Calculations on SnSi2O6 [C222] (+1.6% biaxial strain in the (001) plane, other dimensions held) with MACE-MPA-0 (machine-learned potential) yield an energy relative to the unstrained structure of 5.405 meV atom⁻¹ and an average in-plane normal stress (+ tensile, − compressive) of 3.217 GPa.
Calculations on O1-NiO2 [P-3m1] (+0.5% biaxial strain in the (0001) plane) with PBE+D3(BJ) yield an energy relative to the unstrained structure of 0.509 meV atom⁻¹ and an average in-plane normal stress (+ tensile, − compressive) of 1.885 GPa.
Calculations on Al3B5As8 [No. 8] ((010) in-plane biaxial strain of +2%) with PBEsol+SOC yield a theoretical VBM–CBM gap of 0.00 eV.
Calculations on a 2D slab of TaS2 (same cell size and shape as TaSe2) with GGA-PBEsol yield a mean nearest-neighbor separation of 2.479 Å, a height difference Δz between the highest and lowest atoms of 2.976 Å and an average nearest-neighbor distance at the 3-coordinate S site of 2.479 Å.
With GGA-PBE, we obtain for a 2D slab of SnZnTe2 a theoretical E_g (direct) of 0.428 eV.
Calculations on Au2Na [Fd-3m] (-0.75% uniaxial strain along [110]) with GGA-PBE yield an atomic volume of 20.8 Å³/atom. In the lab, unstrained Au2Na (Fd-3m) shows a volume of 20.16 Å³/atom (diffraction).
Calculations on Sc2Mn2N3Cl3 [P-6m2] with GGA-PBE yield an E_f of -0.83 eV/atom.
Calculations on Ti [P6/mmm] (+3% biaxial strain in the (10-10) plane, other dimensions held) with DFT-LDA yield a N(E) within ~0.2 eV of E_F of 1.086 states/eV per atom.
With PET-OMat-S (machine-learned potential), we obtain for TlAlTi2S6 [No. 25] (remark: doubtful: it relaxed to a cell whose proportions differ from the given one's by over 8%) a lowest zone-center optical phonon frequency (negative if imaginary) of 24.98 cm-1.
With GGA-PBE, we obtain for Fe4Ta4Si7 [No. 139] an atomic volume of 13.1 Å³/atom.
With rev-vdW-DF2, we obtain for Hf2Zr3S7Se3 [No. 156] a lattice parameter along the a axis of 3.673 Å, a c lattice constant of 29.59 Å, a ρ_calc of 5.246 g/cm3, a mean nearest-neighbor separation of 2.582 Å, a shortest bond length from Se to its first coordination sphere of 2.675 Å and a maximum first-shell bond length around selenium of 2.694 Å.
With PBE+U, we obtain for Cr6WO12 [No. 148] a theoretical k-mesh bandgap (can be wider than the actual bandgap, values under 0.1 eV given as 0) of 1.27 eV.
With vdW-DF-C09, we obtain for Pd3Au5 [No. 139] a N(E) within ~0.2 eV of E_F of 0.425 states/eV per atom.
With GGA-PBE, we obtain for a sheet of NbMoO4 (+3.6% biaxial strain in its plane) an energy relative to the unstrained structure of 54.27 meV atom⁻¹ and an avg. in-plane σ_2D (tension > 0) of 9.133 N/m.
With CHGNet 0.3.0 (machine-learned potential), we obtain for Fe [No. 225] an elastic modulus C11 of 31.16 GPa, an elastic modulus C12 of 52.70 GPa and an elastic modulus C44 of 67.38 GPa.
With GGA-PBEsol, we obtain for ZrTi3NbN5 [No. 107] ((001) in-plane biaxial strain of -1.2%) an atomic volume of 10.0 Å³/atom.
With SevenNet-0 (machine-learned potential), we obtain for ZrSi4Ge5 [Imm2] an E_f of 0.11 eV/atom.
With GGA-PBE, we obtain for tetragonal AgGaS2 ((001) in-plane biaxial strain of +2%) an electron band mass of 0.14 m_e.
With r2SCAN meta-GGA, we obtain for ZnCd5Te6 [No. 157] ((0001) in-plane biaxial strain of +2%) an energy relative to the unstrained structure of 5.737 meV atom⁻¹ and an average in-plane normal stress (+ tensile, − compressive) of 1.450 GPa.
Calculations on Fe6AgSn4 [No. 166] with GGA-PBE yield a N(E) within ~0.4 eV of E_F of 0.661 states/eV per atom, a spin polarization near E_F of -31.48 % and a largest local spin magnetic moment μ_spin of 2.110 Bohr magnetons.
With PBEsol+D3(BJ), we obtain for NaTl-type LiZn an atomic volume of 13.1 Å³/atom. Measurements on it find a volume of 15.14 Å³/atom (diffraction).
With HSEsol, we obtain for a 2D slab of GeC (uniaxial strain ε_xx = -0.8%, x ∥ shortest lattice vector) an E_vac − E_VBM of 5.35 eV.
Calculations on AuCuSn2 [No. 44] ((100) in-plane biaxial strain of -1.5%) with GGA-PBE yield an atomic volume of 21.3 Å³/atom.
Calculations on Zn3Sb2 [Pn-3m] with r2SCAN meta-GGA (remark: doubtful) yield a N(E) within ~0.2 eV of E_F of 0.189 states/eV per atom.
Calculations on TiTaRu2 [No. 51] with DFT-LDA yield a N(E) within ~0.2 eV of E_F of 0.698 states/eV per atom.
With GGA-PBE, we obtain for BaSrZr2O6 [Cmcm] (+1.6% biaxial strain in the (001) plane, other dimensions held) a theoretical VBM–CBM gap of 3.33 eV.
Calculations on Ag2Ga [P-62m] (at 1.5 GPa) with DFT-LDA (remark: doubtful) yield a N(E_F) of 0.333 states/eV per atom.
Calculations on Mo3SnSe8 [No. 187] (same cell size and shape as Mo3SnS8) with DFT-LDA yield a N(E) within ~0.4 eV of E_F of 0.205 states/eV per atom.
Calculations on TiCuRu2 [No. 160] with PET-OMat-S (machine-learned potential) yield an atomic volume of 14.2 Å³/atom.
Calculations on InGaS2 [No. 187] with PBE+D3(BJ) yield an E_f of -0.65 eV/atom.
Calculations on LiIn3 [No. 221] with GGA-PBEsol (remark: doubtful) yield a N(E) within ~0.2 eV of E_F of 0.450 states/eV per atom and a mean Fermi velocity ⟨v_F⟩ of 10.59 10⁵ m/s.
With DFT-LDA, we obtain for a 2D slab of BiSbI6 (uniaxial Δa/a_0 = +2% at fixed transverse dimensions, with a the shortest lattice vector) an electron band mass of 0.33 m_e.